Compound, Space group, Case, Theory, Remark, net magnetization [Bohr magnetons per atom], measured
Mn2AuAl, "Pmmm, no. 47", -, WC, -, 1.47, -
nickel, -, "(0001)-oriented slab, approximately 10 Å thick, with Au on the outermost Ni sites", PBEsol, -, 0.34, -
Fe3Co2(0001) surface, "R-3m, no. 166", 8.2 Å slab, r2SCAN, -, 2.46, -
iron(001) surface, "Fm-3m, no. 225", 9.1 Å slab, PBEsol, doubtful, 1.57, -
MnPtSb, F-43m, "(110) surface, 8.8 Å film", r2SCAN, -, 1.39, -
GdPd2P2, I4/mmm, "(100) surface, 4.1 Å film", r2SCAN, -, 1.41, -
TiBrCl(100) surface, "P4/nmm, no. 129", 6.9 Å slab, LDA, -, 0.67, -
RhCoAl2(110) surface, "P4/mmm, no. 123", 4.2 Å slab, PBEsol, -, 0.19, -
TiFeSb, -, "(110) film, about 8 Å thick", PBEsol, -, 0.31, -
TiCoGe, "P-62m, no. 189", -, PBE, -, 0.08, -
NaLiSr6Ir2O12, R32, -, PBEsol, -, 0.18, -
LaCoSi(100) surface, "P4/nmm, no. 129", 8.1 Å slab, vdW-DF-C09, -, 0.00, -
Heusler TiAlCo2, "Fm-3m, no. 225", -, PBE, doubtful, 0.00, saturation moment per atom = 0.175 μB (L2_1)
MnCo3, R-3m, -, PBEsol, -, 1.95, "Co0.75Mn0.25 (alloy, Fm-3m): saturation moment per atom = 0.5 μB (magnetisation)"
Tl2VCS(11-20) surface, "P-6m2, no. 187", 5.2 Å slab, PBEsol, -, 0.20, -
perovskite YTiO3, "Pnma, no. 62", -, PBE, -, 0.20, "saturation moment per atom = 0.168 μB (orthorhombic GdFeO3-type perovskite, single crystal, 5 K, SQUID magnetometry)"